Computed values

V3WCN2 [Imm2], +1.2% biaxial strain in the (010) plane | DFT (PBEsol) | average volume per atom 10 Å^3/atom
CdMgSSe [R3m] | r2SCAN meta-GGA | average volume per atom 26 Å^3/atom
SnF4 [C2/c] | CHGNet 0.3.0+D3(BJ) (machine-learned potential) | average volume per atom 12 Å^3/atom; vs observed: SnF4 (I4/mmm): volume 13.01 Å³/atom (diffraction)
CaMgO10Ta4 [Amm2] | DFT (PBEsol) | average volume per atom 15 Å^3/atom
CdGaSbS [R3m] | DFT (PBEsol) | average volume per atom 27 Å^3/atom
AlLaO6ScY [R3], -1.5% uniaxial deformation along [11-20] | DFT-LDA | average volume per atom 12 Å^3/atom
NpPd2Si2 [I4/mmm], +3.6% (110) biaxial strain | DFT (PBEsol) (remark: not the ground state) | average volume per atom 17 Å^3/atom
HfFe4Ag [F-43m] | HSE06 hybrid DFT | average volume per atom 15 Å^3/atom
B19 PtTi, +3% uniaxial deformation along [010] | MEAM (force field) | average volume per atom 16 Å^3/atom; vs observed: unstrained PtTi (Pm-3m): volume 16.26 Å³/atom (diffraction)
Ga2Al4AsBi5 [P3m1], -1% biaxial strain in the (11-20) plane | r2SCAN meta-GGA | average volume per atom 30 Å^3/atom
Al7As6N [R3m] | r2SCAN meta-GGA | average volume per atom 21 Å^3/atom
Li2YSbS4 [I-4m2] | SCAN | average volume per atom 20 Å^3/atom
Fe3Co4Ni5 [P4/mmm] | MACE-MPA-0 (machine-learned potential) | average volume per atom 11 Å^3/atom
AgGaOS [Pc], P1-ordered, unlike-pair fraction 50% | DFT (PBEsol) | average volume per atom 17 Å^3/atom
PbSrAsBr [R3m] | DFT-LDA | average volume per atom 30 Å^3/atom
V2Fe3Ni4 [C2/m] | DFT (PBEsol) (remark: doubtful) | average volume per atom 11 Å^3/atom